Mg-Ag compound MgAg (Pm-3m, #221) by rev-vdW-DF2 → volume 18.0 Å³ per atom; vs expt.: volume 18.00 Å³/atom (diffraction)
lanthanum pentaphosphide (P2<sub>1</sub>/m, #11), -1.5% biaxial strain in the (001) plane by GGA-PBEsol (remark: doubtful: this method may have relaxed the cell to another structure than the given one) → lattice constant a 4.562 Å, lattice constant b 9.464 Å, lattice constant c 5.671 Å, density 4.212 g/cm³, mean distance to the nearest neighbour 2.313 Å, shortest distance from La to its first shell of neighbours 2.885 Å; vs expt.: LaP5 (P21/m): a = 4.885, b = 9.673, c = 5.577 Å (diffraction, on the paper's own axes)
Fe-Co-Pd compound Fe<sub>4</sub>Co<sub>3</sub>Pd (P4/mmm, #123) by GGA-PBEsol → density of states within about 0.2 eV of the Fermi level 0.835 states/eV per atom, spin polarisation near the Fermi level -64.96 %, largest spin moment on one atom 2.865 μB
Zn<sub>2</sub>SSe (P3m1, #156), +2% biaxial strain in the (0001) plane by Stillinger-Weber (force field) (remark: without LO-TO splitting) → highest zone-center phonon 435 cm⁻¹
sodium yttrium iron oxide (NaY<sub>2</sub>FeO<sub>6</sub>) (R-3, #148) by SevenNet-l3i5 (machine-learned potential) → bulk modulus 70 GPa
tungsten(VI) sulfide (P4/nmm, #129) by GGA-PBEsol → volume 29.1 Å³ per atom
W3MoO12 (P4/mmm) by AM05 (remark: doubtful: the gap is so narrow that the bands may be crossed or inverted) → computed smallest direct gap 0.125 eV
Zn<sub>2</sub>SbAsO<sub>7</sub> (C2/m, #12) by LAK (remark: doubtful: it includes the strain energy of another functional's geometry) → formation energy -1.62 eV per atom
Ag-Li-Al-Sn compound AgLi<sub>5</sub>AlSn (R3m, #160) by GGA-PBEsol → density of states within about 0.2 eV of the Fermi level 0.326 states/eV per atom
indium gallium selenide (In<sub>3</sub>GaSe<sub>4</sub>) (P3m1, #156), -1% biaxial strain in the (11-20) plane by PBE+D3(BJ) → volume 27.8 Å³ per atom
Ag3CrO3 (P42/mnm) by r²SCAN → largest spin moment on one atom 2.850 μB
C15 Al<sub>2</sub>Sc (Fd-3m, #227) by GGA-PBEsol → volume 17.8 Å³ per atom
Na3OCl (Pm-3m), +1% biaxial strain in the (001) plane by GGA-PBE → computed band gap 2.28 eV
Cd<sub>2</sub>STe (P4/mmm, #123) by GGA-PBEsol → volume 23.7 Å³ per atom
ilmenite-type MgSnO3 (R-3), at 5 GPa by r²SCAN → volume 11.0 Å³ per atom
rock-salt strontium monotelluride (Fm-3m, #225) by GGA-PBEsol → volume 36.2 Å³ per atom
gallium scandium nitride (GaScN<sub>2</sub>) (P3m1, #156) by MACE-MPA-0 (machine-learned potential) (remark: without LO-TO splitting) → highest zone-center phonon 509 cm⁻¹
W-Nb-Al compound WNbAl<sub>10</sub> (P312, #149) by SevenNet-l3i5 (machine-learned potential) → elastic constant C44 43.15 GPa
Co3PtPd8Ni4 (R3m), at 16 GPa by r²SCAN → computed band gap 0.00 eV
TaNbW2S4Se4 (P-6m2) by PBE+D3(BJ) → volume 19.3 Å³ per atom
zirconium tin nitride (Zr<sub>5</sub>SnN<sub>6</sub>) (C2/m, #12) by GGA-PBEsol → density of states within about 0.4 eV of the Fermi level 0.338 states/eV per atom
dimagnesium silicate (P-3m1, #164), started as P-3m1 by r²SCAN → energy relative to the Pnma structure 65.66 meV/atom
Cd3ZnS2Se2 (P3m1) by GGA-PBEsol → hole mass (harmonic mean over directions) 0.228 m_e
W<sub>2</sub>SeTe<sub>3</sub> (P3m1, #156) by LDA → computed smallest direct gap 1.002 eV
zinc-blende indium monoantimonide by r²SCAN → volume 35.2 Å³ per atom; vs expt.: volume 34.12 Å³/atom (diffraction)
SiGe (Cm) by GFN1-xTB (tight binding) → volume 23.1 Å³ per atom
titanium yttrium scandium oxide (Ti<sub>2</sub>YScO<sub>6</sub>) (P3m1, #156) by vdW-DF → magnetic moment 0.20 μB per atom
cubic magnesium fluorozirconate, at 10 GPa by GGA-PBE → lattice constant a 7.784 Å, density 3.232 g/cm³, mean distance to the nearest neighbour 1.917 Å, shortest distance from Mg to its first shell of neighbours 1.907 Å, longest distance from Mg to its first shell of neighbours 1.907 Å, change in volume -9.792 %
Ba<sub>3</sub>Si<sub>6</sub>N<sub>2</sub>O<sub>12</sub> (P-3, #147), +2% uniaxial strain along [1-100] by HSE06@PBE → computed smallest direct gap 6.536 eV
wurtzite aluminium nitride (P6<sub>3</sub>mc, #186) by r²SCAN+D4 (remark: without LO-TO splitting) → highest zone-center phonon 746 cm⁻¹; vs expt.: AlN (F-43m): highest zone-centre phonon 646 cm⁻¹ (film, infrared spectroscopic ellipsometry)
columbium carbide (P-6m2, #187) by GGA-PBEsol (remark: without LO-TO splitting) → highest zone-center phonon 518 cm⁻¹; vs expt.: NbC (Fm-3m): zone-centre TO phonon 17 THz, or 567 cm⁻¹ (zone-centre optical mode, TO and LO not distinguished)
zirconium titanium vanadium nitride (ZrTi<sub>3</sub>V<sub>2</sub>N<sub>6</sub>) (Pmm2, #25) by GGA-PBE → density of states within about 0.4 eV of the Fermi level 0.575 states/eV per atom